First-principles data

When BeO (P42/mnm) (+2% biaxial strain in the (100) plane) is calculated with DD-RSH-CAM, the theoretical minimum direct energy gap is 11.10 eV and the median photon energy of the optical transitions is 18.44 eV. As measured, unstrained BeO (wurtzite, P63mc) has a band gap of 10.6 eV.
We ran DFT-HSE06 on Pd3Ag2Pb (Cmmm) and found that its density of electronic states g(E) within roughly 0.2 eV on either side of the Fermi level is 0.208 states/eV per atom.
We ran DFT-HSE06 on Li2Ba2BiSb (Imma) (-1% biaxial strain in the (001) plane) and found that its average volume per atom is 31.3 Å3/atom.
We ran DFT (LDA) on Sr2AgHgBi2 (P3m1) and found that its density of electronic states g(E) within roughly 0.4 eV on either side of the Fermi level is 0.266 states/eV per atom.
When MgCd2SSe2 (Imm2) is calculated with DFT-PBEsol, the modulus of rigidity (Hill average) is 15.93 GPa, the VRH-averaged elastic modulus E is 43.47 GPa, the VRH Poisson's ratio is 0.364, the longitudinal sound velocity vl (polycrystalline) is 4.008 km s⁻¹ and the transverse sound velocity vt of the polycrystalline aggregate is 1.853 km s⁻¹.
We ran LDA (VWN) on B19 TiPd and found that its density of electronic states g(E) within roughly 0.2 eV on either side of the Fermi level is 1.209 states/eV per atom and its mean Fermi velocity ⟨vF⟩ is 2.892 10⁵ m/s.
We ran HSEsol on Sb2AsS2 (C2/m) (+1.5% biaxial strain in the (001) plane) and found that its theoretical minimum direct energy gap is 0.725 eV.
When antifluorite K2O (Fm-3m) is calculated with AM05, the bulk modulus B is 29 GPa.
We ran DFT-r2SCAN on Pb3HgTe4 (R-3m) and found that its theoretical band-gap energy is 0.17 eV.
We ran DFT-PBEsol on PdSi (Pm-3m) and found that its density of electronic states g(E) within roughly 0.2 eV on either side of the Fermi level is 0.335 states/eV per atom, its mean Fermi velocity ⟨vF⟩ is 9.304 10⁵ m/s, its modulus of rigidity (Hill average) is 29.75 GPa, its VRH-averaged elastic modulus E is 84.41 GPa, its energy relative to the Pnma phase is 267.3 meV atom⁻¹ and its VRH Poisson's ratio is 0.419.
We ran DFT-PBEsol on InB4NP4 (R3m) and found that its density of electronic states g(E) within roughly 0.2 eV on either side of the Fermi level is 0.135 states/eV per atom.
When R-phase BiFeO3 (+2% biaxial strain in the (11-20) plane) is calculated with DFT-HSE06 (remark: doubtful), the reciprocal of the direction-averaged inverse hole effective mass is 1.832 m₀.
When W2Ru5Ni (Amm2) (-2% biaxial strain in the (001) plane) is calculated with DFT-r2SCAN, the density of electronic states g(E) within roughly 0.2 eV on either side of the Fermi level is 0.610 states/eV per atom and the mean in-plane stress σ∥ (positive = tensile) is -13.21 GPa.
We ran DFT-PBEsol on Cs2NaMnH6 (P-3m1) (+3% biaxial strain in the (0001) plane) and found that its largest local spin magnetic moment μ_spin is 2.075 Bohr magnetons, its energy difference ΔE with respect to the unstrained lattice is 2.869 meV atom⁻¹ and its mean in-plane stress σ∥ (positive = tensile) is 0.916 GPa.
When Sn2Cd3Se3Te2 (R-3m) is calculated with DFT-r2SCAN, the density of electronic states g(E) within roughly 0.2 eV on either side of the Fermi level is 0.146 states/eV per atom.
We ran PET-MAD-S 1.6 (machine-learned potential) on PdGe (Cmcm) and found that its bulk modulus B is 117 GPa.
When Mn5Si2 (C2/m) is calculated with PBEsol+DMFT, the max. long-lived d moment (PM state) is 1.702 Bohr magnetons, the maximum short-time (τ = 0) d-shell moment is 2.523 Bohr magnetons and the quasiparticle mass renormalization is 3.207.
When BaSbAs (P2_1/m) (+1% uniaxial strain along [001], other dimensions held) is calculated with DFT-r2SCAN, the theoretical band-gap energy is 0.00 eV.
We ran r²SCAN+rVV10 on HgAlBr4 (P-1) and found that its average volume per atom is 30.8 Å3/atom.
We ran DFT (LDA) on Cu3AsS4 (Pmm2) (remark: doubtful: it includes the strain energy of another functional's geometry) and found that its relative energy vs. I-42m ordering is 75.18 meV atom⁻¹.
When InHfZr4N4 (Cm) is calculated with PET-OMAD-S (machine-learned potential), the average volume per atom is 14.3 Å3/atom.
We ran DFT-PBEsol on MgScZr (I4mm) and found that its density of electronic states g(E) within roughly 0.2 eV on either side of the Fermi level is 0.791 states/eV per atom, its mean Fermi velocity ⟨vF⟩ is 2.821 10⁵ m/s, its modulus of rigidity (Hill average) is 34.15 GPa, its VRH-averaged elastic modulus E is 86.38 GPa, its elastic constant C11 is 109.1 GPa and its elastic constant C12 is 32.29 GPa.
We ran DFT-HSE06 on Ca2AuO2Cl (R-3m) (+1% biaxial strain in the (0001) plane) and found that its average volume per atom is 19.3 Å3/atom.
When TaNi6Cd (P4/mmm) is calculated with BEEF-vdW, the average volume per atom is 12.9 Å3/atom.
We ran DFT-r2SCAN on SrAu2GaAl (I-4m2) and found that its formation energy per atom is -0.66 eV/atom.
When Nb3CN2 (Immm) (+3% shear strain between [010] and [001]) is calculated with DFT-r2SCAN, the density of electronic states g(E) within roughly 0.2 eV on either side of the Fermi level is 0.353 states/eV per atom, the energy difference ΔE with respect to the unstrained lattice is 4.409 meV atom⁻¹ and the stress in shear is 4.205 GPa.
When Ta2IrAl5 (C2/m) is calculated with r²SCAN+D3(BJ)-ATM, the density of electronic states g(E) within roughly 0.2 eV on either side of the Fermi level is 0.478 states/eV per atom.
When Ta3Ti2W3 (Immm) (+1.6% uniaxial strain along [001]) is calculated with r²SCAN+SOC, the density of electronic states g(E) within roughly 0.2 eV on either side of the Fermi level is 0.968 states/eV per atom.
We ran r²SCAN+D3(BJ)-ATM on Zr3AlN (Cmcm) and found that its theoretical band-gap energy is 0.00 eV.
When PtPd3Co4 (I4/mmm) is calculated with EAM (force field), the modulus of rigidity (Hill average) is 64.95 GPa, the VRH-averaged elastic modulus E is 176.1 GPa, the elastic constant C11 is 263.2 GPa, the elastic constant C12 is 174.9 GPa, the elastic constant C13 is 181.1 GPa and the elastic constant C33 is 235.0 GPa.
We ran HISS on Cu7Pb (I4/mmm) (remark: doubtful: it relaxed to a cell whose proportions differ from the given one's by over 8%) and found that its theoretical band-gap energy is 0.00 eV.
We ran DFT-r2SCAN on Ga2O3 (C2/m) and found that its effective mass of electrons is 0.27 m₀. When Ga2O3 (β, C2/m) is measured, the electron mass is 0.284 m_e (single crystal, 300 K, isotropic, no detectable anisotropy, n-type, optical Hall effect).